Simulation summary

| Compound | Symmetry | System | lab value | Functional | Remark | Result |
|---|---|---|---|---|---|---|
| Nb1 Si4 W1 | C2/m | -3% biaxial strain parallel to (001), zero out-of-plane strain | - | PBEsol | - | electronic DOS in a window of about ±0.2 eV centered on the Fermi energy 0.258 states/eV per atom; E_strained − E_unstrained 44.29 meV atom⁻¹; average in-plane stress (tensile positive) -17.95 GPa |
| Br3 Cs1 Mg1 | P63/mmc | - | - | PBEsol | - | V/N 31.9 Å^3/atom |
| Al3 As1 Sb2 | I-4m2 | - | - | SCAN | - | E_f -0.31 eV/atom |
| Al1 Ga1 O3 | Cm | +2% biaxial strain parallel to (001), zero out-of-plane strain | Al1 Ga1 O3 (alloy, R-3c): band gap = 6.45 eV (film, XPS energy-loss onset) | PBEsol | - | calculated band gap Eg 2.88 eV |
| alpha-quartz BeF2 | P3121 | +0.75% shear strain between [11-20] and [0001] | - | PBE | without LO-TO splitting | highest optical phonon frequency at Γ 848 cm^-1 |
| Sc2CuGa8 | P4/mmm | on the lattice of Lu2CuGa8 | - | r²SCAN | - | mean NN distance 2.723 angstrom; mean bond length between the Sc site and its 13 nearest neighbours 2.976 angstrom |
| Mo1 N2 Nb1 | P-3m1 | under biaxial strain of +2% in the (0001) plane | - | PET-MAD-S 1.6 (machine-learned potential) | - | E_strained − E_unstrained 12.93 meV atom⁻¹; average in-plane stress (tensile positive) 9.662 GPa |
| Si7 Sn1 | R3m | - | - | rSCAN | doubtful: it includes the strain energy of another functional's geometry | E_f 0.09 eV/atom |